{"compound": "Li₂InAlS₄", "space_group": "I4̄", "method": "DFT (LDA)", "volume per atom [Å3/atom]": 20.3}
{"compound": "3R-MoSe₂", "system": "ε = +1.5% along [112̄0], all other strain components zero", "method": "HSE06+D3(BJ)", "computed electronic band gap [eV]": 1.35, "expt.": "MoSe2 (3-layer polytype, R3m): optical gap 1.51 eV (nanostructure, 2 layers, photoluminescence)"}
{"compound": "Sr3Co2O6", "space_group": "I4/mmm", "method": "PET-OMat-S (machine-learned potential)", "Voigt–Reuss–Hill shear modulus [GPa]": 42.32, "Hill Young's modulus E_H [GPa]": 108.5, "elastic modulus C11 [GPa]": 101.3, "elastic modulus C12 [GPa]": 68.05, "elastic modulus C13 [GPa]": 62.00, "elastic modulus C33 [GPa]": 176.9}
{"compound": "CaZrSb", "space_group": "P4/nmm", "method": "DFT-r2SCAN", "volume per atom [Å3/atom]": 26.8}
{"compound": "BaMgB₂O₅", "space_group": "C2", "system": "(100) biaxial strain, ε = -0.5%", "method": "HSE12s", "remark": "without LO-TO splitting", "highest optical phonon frequency at Γ [cm^-1]": 1429}
{"compound": "BaCaSn3O8", "space_group": "Cm", "method": "MACE-MPA-0+D3(BJ) (machine-learned potential)", "K_0 [GPa]": 104}
{"compound": "CaClI", "space_group": "C2/m", "system": "P = 0.5 GPa", "method": "PBEsol+D3", "volume per atom [Å3/atom]": 31.5}
{"compound": "GaN", "space_group": "P4₂/mnm", "system": "P = 8 GPa", "method": "GW (G0W0 from HSE06)", "computed electronic band gap [eV]": 3.88, "expt.": "GaN (adamantine) at ambient pressure: band gap 3.4 eV (300 K)"}
{"compound": "Ca2Bi2O7", "space_group": "C2/m", "method": "DFT-r2SCAN", "lowest zone-centre optic mode frequency (negative when imaginary) [cm^-1]": -48.84, "average ε_∞": 4.042, "direction-averaged n(0)": 2.010}
{"compound": "WSnPtS₆", "space_group": "Cm", "method": "rVV10", "volume per atom [Å3/atom]": 21.4}
{"compound": "Rb₅AuI₄", "space_group": "I4/mmm", "system": "(001) biaxial strain, ε = +1.5%", "method": "DFT-r2SCAN", "remark": "without LO-TO splitting", "highest optical phonon frequency at Γ [cm^-1]": 93}
{"compound": "Mg₂SiGeO₆", "space_group": "C2/m", "method": "DFT-PBEsol", "computed electronic band gap [eV]": 3.62}
{"compound": "Lu₂ZrP₃", "space_group": "I4/mmm", "method": "rev-vdW-DF2", "DOS near E_F (about ±0.4 eV) [states/eV per atom]": 0.267}
{"compound": "CoPtGe", "space_group": "F-43m", "method": "DFT-PBEsol", "volume per atom [Å3/atom]": 14.6}
{"compound": "TaRh₂Al", "space_group": "Fm3̄m", "method": "MACE-MPA-0 (machine-learned potential)", "volume per atom [Å3/atom]": 14.8}
{"compound": "BaAgBiTe₃", "space_group": "P2₁/m", "method": "DFT-PBEsol", "K_0 [GPa]": 32}
{"compound": "TaHfV₂N₄", "space_group": "Pmm2", "method": "DFT-HSE06", "computed electronic band gap [eV]": 0.00}
{"compound": "RbSnP", "space_group": "P3m1", "method": "DFT-HSE06", "computed lowest direct band-gap energy E_dir [eV]": 1.182}
{"compound": "Cu₃TaS₂Te₂", "space_group": "Cmm2", "method": "CHGNet 0.3.0 (machine-learned potential)", "volume per atom [Å3/atom]": 23.5}
{"compound": "MoTeS₄", "space_group": "P2/m", "method": "rVV10", "volume per atom [Å3/atom]": 22.7}
{"compound": "Mg₅Si", "space_group": "P6̄2m", "method": "DFT-r2SCAN", "electron MFP at 300 K [nm]": 10.05}
{"compound": "Sc₃GaAlN₅", "space_group": "I4mm", "system": "with the lattice vectors of Sc₃InAlN₅", "method": "RS-DDH", "computed lowest direct band-gap energy E_dir [eV]": 1.357}
{"compound": "MgRhPdGa", "space_group": "F4̄3m", "method": "DFT-PBEsol", "remark": "without LO-TO splitting", "highest optical phonon frequency at Γ [cm^-1]": 310}
{"compound": "AgCu₈", "space_group": "I4/mmm", "system": "(001) biaxial strain, ε = +1.6%", "method": "EAM (force field)", "remark": "without LO-TO splitting", "highest optical phonon frequency at Γ [cm^-1]": 256}
{"compound": "MgTiF₆", "space_group": "Fm3̄m", "method": "DFT-r2SCAN", "computed electronic band gap [eV]": 5.14}
{"compound": "wurtzite MgS", "space_group": "P63mc", "method": "PET-OMat-S (machine-learned potential)", "orientation-averaged phonon thermal conductivity at 300 K [W m⁻¹ K⁻¹]": 33.76, "lattice thermal conductivity κ_⊥ (normal to c) at 300 K [W m⁻¹ K⁻¹]": 32.97, "phonon thermal conductivity along the c-axis at 300 K [W m⁻¹ K⁻¹]": 35.34, "isotropic average of the lattice thermal conductivity tensor at 300 K in the absence of isotopic disorder [W m⁻¹ K⁻¹]": 35.44}
{"compound": "Ti6AlSn", "space_group": "P4/mmm", "method": "DFT-PBEsol", "DOS near E_F (about ±0.2 eV) [states/eV per atom]": 1.082, "Voigt–Reuss–Hill shear modulus [GPa]": 62.31, "Hill Young's modulus E_H [GPa]": 159.6, "elastic modulus C11 [GPa]": 164.1, "elastic modulus C12 [GPa]": 103.6, "elastic modulus C13 [GPa]": 95.73}
{"compound": "RuSi", "space_group": "P4/nmm", "method": "MS2", "volume per atom [Å3/atom]": 13.1}
{"compound": "MgHfN₂", "space_group": "R3̄m", "system": "-1% uniaxial deformation along [0001]", "method": "DFT-HSE06", "computed electronic band gap [eV]": 1.86}
{"compound": "ZnGa₂SiN₄", "space_group": "Pmm2", "method": "PET-OMAD-S (machine-learned potential)", "E_form [eV/atom]": -0.68}
{"compound": "Sb4O4SeS", "space_group": "Pm", "method": "r2SCAN+D3(BJ)", "avg. distance from S to its 2 NNs [angstrom]": 2.445, "avg. distance from Se to its 2 NNs [angstrom]": 2.553}
{"compound": "Mg₃LaAl₈", "space_group": "P3m1", "method": "DFT-PBEsol", "electron-phonon resistivity at 300 K [μΩ·cm]": 22.0}